Computed values

Ir$_{3}$Co$_{4}$ [R3m], +1% uniaxial strain along [1-100] by PBEsol → total magnetic moment per atom 0.95 μB per atom
Re$_2$Se$_3$Te [P$\bar{6}$m2, hexagonal] by LDA → total magnetic moment per atom 0.00 μB per atom
Sr2FeMoO6 [Fm-3m] by r2SCAN+rVV10 → total magnetic moment per atom 0.40 μB per atom; vs experiment: Sr2FeMoO6 (tetragonal double perovskite, I4/m): saturation moment per atom 0.34 μB (ceramic, SQUID magnetometry)
Bi2RuFeO6 [P4/mmm], at 20 GPa by r2SCAN+rVV10 (remark: doubtful: the run may have ended in a false, metastable or unconverged electronic or spin state) → total magnetic moment per atom 0.11 μB per atom
VO$_{2}$(R) by optB86b-vdW → total magnetic moment per atom 0.33 μB per atom
SrCoNi$_{3}$O$_{8}$ [R$\bar{3}$m] by PBEsol → total magnetic moment per atom 0.07 μB per atom
Co$_{3}$AgRu$_{3}$ [I4mm] by PBEsol (remark: doubtful) → total magnetic moment per atom 0.57 μB per atom
Hf$_{2}$CrRh [P4/mmm] by PBEsol → total magnetic moment per atom 0.20 μB per atom
Na$_{3}$PuO$_{4}$ [Fmmm], +1.2% biaxial strain in the (001) plane by HSE06 → total magnetic moment per atom 0.38 μB per atom
LaCoNb$_{2}$O$_{7}$Br [P4/mmm] by HSE06 → total magnetic moment per atom 0.25 μB per atom
MnPt$_{7}$Si$_{2}$ [I4/mmm], -1% uniaxial strain along [001] by PBEsol → total magnetic moment per atom 0.42 μB per atom
VPt3 [Pm-3m], +3% biaxial strain in the (001) plane by r2SCAN → total magnetic moment per atom 0.36 μB per atom; vs experiment: unstrained VPt3 (Cu3Au type, Pm-3m): saturation moment per atom 0.0253 μB (atomically ordered)
MoRuIrO$_{6}$ [P3m1], -2.4% biaxial strain in the (0001) plane by PBEsol → total magnetic moment per atom 0.21 μB per atom
MnPt$_{2}$Co$_{3}$ [C2/m] by PBEsol → total magnetic moment per atom 1.37 μB per atom
TaFeAs [P-62m] by HSE06 (remark: doubtful: it relaxed to a cell whose proportions differ from the given one's by over 8%) → total magnetic moment per atom 0.85 μB per atom
Mn$_{2}$CoPd$_{3}$ [Cmmm] by PBEsol → total magnetic moment per atom 1.70 μB per atom
Co4Rh5Zn [P4/mmm], +2% uniaxial strain along [100] by PBEsol → total magnetic moment per atom 0.80 μB per atom
Ta$_{2}$Co$_{9}$Ni [P4/mmm] by HSE06 → total magnetic moment per atom 0.94 μB per atom
MnRh2In [P4/mmm], -1% biaxial strain in the (001) plane by HSE06 → total magnetic moment per atom 1.22 μB per atom
RhSeSO$_{8}$ [Cm], at 2 GPa by LDA → total magnetic moment per atom 0.09 μB per atom
Pd$_{6}$NiBi [P4/mmm], +1% uniaxial strain along [001] by MS-B86bl → total magnetic moment per atom 0.21 μB per atom
IrCo$_{3}$ [Imm2] by LDA → total magnetic moment per atom 1.01 μB per atom
CoPt$_{3}$ [Pm$\bar{3}$m] by r2SCAN (remark: doubtful: the run may have ended in a false, metastable or unconverged electronic or spin state) → total magnetic moment per atom 0.84 μB per atom; vs experiment: saturation moment per atom 0.61 μB
RuNi3Co3Al [R3m] by r2SCAN → total magnetic moment per atom 1.00 μB per atom